First-principles data

At the r2SCAN level, TiCu2Ge (P4/mmm) shows an electrical resistivity at 300 K of 24.4 μΩ-cm.

According to r2SCAN, Fe6TlGe (P4/mmm) has a lowest zone-centre optic mode frequency (negative when imaginary) of 100.5 1/cm.

According to r2SCAN, β-WB (Cmcm) (+2.4% uniaxial strain along [010]) (remark: without LO-TO splitting) has a highest-frequency Γ mode without LO–TO splitting of 704 1/cm.

At the LDA level, MgAgP (No. 129) shows a V/N of 16.8 Å³ per atom.

According to PBEsol, MnOsAl (No. 129) (+1% uniaxial strain along [100]) (remark: without LO-TO splitting) has a highest-frequency Γ mode without LO–TO splitting of 384 1/cm.

At the SCAN+rVV10 level, VCr₂ (No. 139) shows a V/N of 11.7 Å³ per atom.

At the HSE06 level, ZrTiV₄Mo₆ (No. 12) shows a calculated bandgap energy of 0.00 eV.

At the DD-r²SCANH level, Cs4Ca2Te3S (Cm) (+4.5% shear strain between [001] and [010]) shows a calculated bandgap energy of 3.94 eV.

At the r2SCAN level, LaMg2As2 (C2/m) shows a DOS near E_F (about ±0.4 eV) of 0.339 states/eV per atom.

According to PBEsol, ScGaN₂ (No. 10) (-2.4% biaxial strain in the (100) plane) has a lowest zone-centre optic mode frequency (negative when imaginary) of 103.2 1/cm.

According to revTPSS, MgTi₂Pt₂ (No. 71) has a total magnetic moment per atom of 0.17 μB per atom.

According to PBEsol, In4PAsSb2 (Pmm2) has a VRH shear modulus G of 23.20 GPa, a polycrystalline Young's modulus (Hill) of 60.38 GPa, a ν_H of 0.301, a calculated Vickers hardness (empirical relation) of 3.504 GPa, a polycrystalline P-wave velocity of 3.851 km s⁻¹ and a transverse wave speed c_T in a polycrystalline solid of 2.054 km s⁻¹.

According to r2SCAN, SnSi3 (Cm) (+3% biaxial strain in the (001) plane) has a lowest zone-centre optic mode frequency (negative when imaginary) of 66.97 1/cm.

According to r²SCAN+rVV10, Ni₆SiAs (No. 123) (on the lattice of Ni6SiSb) has a calculated bandgap energy of 0.00 eV.

At the PBEsol+DMFT level, HgNi (Pm-3m) (-1.5% biaxial strain in the (001) plane) shows a maximum long-time d-shell magnetic moment in the paramagnetic phase of 0.099 μ_B, a highest instantaneous on-site magnetic moment of the d electrons of 0.925 μ_B and a quasiparticle mass renormalisation of 1.530.

According to PET-MAD-S 1.6 (machine-learned potential), Hf₂CN (No. 59) has an enthalpy of formation of -1.60 eV per atom.

According to PBEsol, HfTiZr₆ (No. 65) (on the lattice of HfTiNb6) has a DOS near E_F (about ±0.2 eV) of 1.223 states/eV per atom.

According to SCAN+rVV10, K4ZnBi2 (R-3m) has a V/N of 43.4 Å³ per atom. Experimentally, K4ZnBi2 (C2221) has a volume of 40.82 Å³/atom (293 K, diffraction).

At the r2SCAN level, Mn (Fm-3m) shows a bulk modulus B_0 of 308 GPa. Experiment gives Mn (I-43m) a bulk modulus of 131 GPa (powder, X-ray diffraction in a diamond anvil cell to 42 GPa).

According to HSE03, Y₄RuNi (No. 97) has a V/N of 24.2 Å³ per atom.

According to PET-MAD-S 1.6 (machine-learned potential), Pb₂Si (No. 156) has a bulk modulus B_0 of 41 GPa.

According to r2SCAN, Ag₂SbTe (No. 187) (remark: doubtful) has a Fermi-surface average of v_F of 7.793 10⁵ m/s.

At the HSE06 level, WV4C5 (P-6m2) (on the lattice of WMo4C5) shows a calculated bandgap energy of 0.00 eV.

According to SevenNet-l3i5 (machine-learned potential), Al3GaSi2O10 (Pnn2) has a V/N of 11.3 Å³ per atom.